DFT results

C2GeSi2Sn (100) surface (space group Imm2), 9.3 Å thick film / DFT (PBEsol) / computed E_g 0.00 eV
BrIPb, nanosheet / hybrid DFT (HSE06) (remark: doubtful: it includes the strain energy of another functional's geometry) / mixing enthalpy ΔH_mix with respect to PbI2 and PbBr2 in the same 2D structure 3.109 meV per atom
anatase TiO2 (space group I41/amd) / MACE-MPA-0 (machine-learned potential) / mean atomic volume 11.8 Å3/atom; vs measured: volume 11.36 Å³/atom (diffraction)
Fe5NiC2 (space group C2) / DFT (PBEsol) / ΔH_f 0.02 eV/atom
rocksalt OZn (110) surface (space group Fm-3m), 6.0 Å thick film / DFT (PBEsol) / surface energy γ 1.54 J m-2
AlInSb2 (space group R3m), neutral point defect V_Sb (next to 1 Al and 3 In), 28-atom simulation cell / DFT (PBE) (remark: doubtful) / net spin magnetic moment per cell 0.167 μ_B / highest spin magnetic moment among all atomic sites 0.012 μ_B
Bi2S2Se (space group Pm), nanosheet, 2 ML / PBE+D3(BJ) / CBM effective mass 0.14 m0
Mg2O3Zn, (10-10) slab, approx. thickness: 10 Å, orientation: {211} (parent cubic basis) / DFT (PBEsol) / computed E_g 0.16 eV
ZrN (space group I4/mmm), neutral H interstitial, under -3% of biaxial strain in the (001) plane, 32-atom cell / DFT (PBE) / maximum host-atom displacement 0.134 angstrom
AlIn5N6 (space group R3), neutral point defect V_N (site 4 of 4), 24-atom simulation cell / DFT (PBE) / computed largest energy gap near the Fermi level 0.893 eV / computed energy of the lowest unoccupied state relative to the highest occupied state 0.000 eV
C6Si5Ti (space group P3m1), point defect B_C (site 1 of 6), 5.56% B-doped / hybrid DFT (HSE06) / computed largest energy gap near the Fermi level 0.527 eV / computed energy of the lowest unoccupied state relative to the highest occupied state 0.000 eV / net spin magnetic moment per cell 0.997 μ_B / highest spin magnetic moment among all atomic sites 0.265 μ_B
SnGeSe4 (space group I-4), Ga substituting for Sn, 1 in 5 / DFT (PBE) / unit-cell parameter a 6.072 angstrom / cell parameter along the c axis 10.09 angstrom / ⟨d⟩ from the doped site to its 4 NNs 2.451 angstrom / ΔV_atom/V_atom -3.191 %
antifluorite Li2S (space group Fm-3m), neutral point defect H_i, 48-atom simulation cell / optB88-vdW (remark: doubtful: differences from other cells or methods may come from unequal k-meshes, smearings or other settings) / highest spin magnetic moment among all atomic sites 0.271 μ_B
BiFe6Ga (space group P-6m2), neutral point defect V_Fe (site 2 of 2), 24-atom simulation cell / DFT (PBEsol) / N(E) within ~0.4 eV of E_F 0.825 states/eV per atom / electron spin polarization in an energy window around E_F -24.66 % / net spin magnetic moment per cell 38.46 μ_B / highest spin magnetic moment among all atomic sites 2.374 μ_B
CuRbTe (space group P4/nmm), point defect Zn_Cu, doped with 12.5% zinc and biaxially strained by +1% in the (001) plane / DFT (PBE) / unit-cell parameter a 4.769 angstrom / cell parameter along the c axis 8.079 angstrom / ⟨d⟩ from the doped site to its 4 NNs 2.797 angstrom / ΔV_atom/V_atom 0.182 %
Bi2InSbTe6, nanosheet / DFT (PBE) (remark: doubtful) / IP 5.12 eV
AsGa4N3 (space group P-43m), point defect Al_Ga, 1 of 16 replaced / DFT (PBEsol) / computed energy of the lowest unoccupied state relative to the highest occupied state 0.000 eV
Hf3TiNb2N6 (space group C2/m), (100) surface, 20.0 Å film / DFT (r2SCAN) (remark: doubtful: it includes the strain energy of another functional's geometry) / surface energy γ 1.50 J m-2
O2Ru (space group P42/mnm), point defect N_O, 1 of 16 replaced / DFT (r2SCAN) (remark: doubtful: the average over energy may be far from the value at the Fermi level itself, and can even change the other way) / N(E) within ~0.4 eV of E_F 0.573 states/eV per atom
Al8C3GeSi2 (space group Cm) / SCAN / N(E) within ~0.4 eV of E_F 0.169 states/eV per atom
hcp Ni / DFT (PBE) / unit-cell parameter a 2.482 angstrom / cell parameter along the c axis 4.087 angstrom / crystal density 8.940 g/cm^3 / avg. NN distance r_NN 2.482 angstrom / minimum atomic pair distance r_min 2.482 angstrom; vs measured: a = 2.495, c = 4.048 Å (hcp, 298 K); Ni (fcc, Fm-3m): density 8.9 g/cm³ (298 K)
Ge4SSeTe2 (010) surface (space group Cm), 10.0 Å thick film / HSE06@PBE / EA 3.92 eV
Cu2LaSb4Y (space group P4mm) / DFT (PBEsol) / N(E) within ~0.4 eV of E_F 0.286 states/eV per atom
GaInSe2 (space group P-3m1), nanosheet, 3 ML / rev-vdW-DF2 (remark: doubtful) / EA 5.00 eV
AlCuNi (space group P3m1) / DFT (r2SCAN) (remark: doubtful: it includes the strain energy of another functional's geometry) / ΔH_f -0.22 eV/atom
CoFe2Rh (001) surface (space group Cmcm), 6.2 Å thick film / DFT (PBE) / avg. NN distance r_NN 2.467 angstrom / film thickness measured between the outermost atomic centers 4.188 angstrom / minimum atomic pair distance r_min 2.384 angstrom
Bi2S6SbY (space group Cm) / PET-OMAD-S+D3(BJ) (machine-learned potential) (remark: without LO-TO splitting) / highest-frequency Γ mode without LO–TO splitting 288 cm⁻¹
CdPb3S4 (11-20) surface (space group R-3m), 10.2 Å thick film / DFT (PBE) / computed direct band gap 0.697 eV
CV2 (space group P-3m1), neutral point defect Vac_V, +2.25% biaxial strain in the (0001) plane, 27-atom supercell / DFT (PBEsol) / mean radial displacement of the defect's first coordination shell (positive outward) 0.050 angstrom / maximum host-atom displacement 0.063 angstrom
As3Ca4In4Sb (space group R3m) / DFT (PBEsol) / ΔH_f -0.61 eV/atom
Ga3InN4 (space group Pmn21) / DFT (PBEsol) / unit-cell parameter a 3.256 angstrom / lattice parameter b 11.36 angstrom / cell parameter along the c axis 5.317 angstrom
Mo3S8W (space group Pmm2), point defect Sc_Mo (site 2 of 3), 1 of 6 replaced / r2SCAN+rVV10 (remark: doubtful: the moment doesn't fit the electron count, so bands are partly filled on this k-mesh) / computed energy of the lowest unoccupied state relative to the highest occupied state 0.000 eV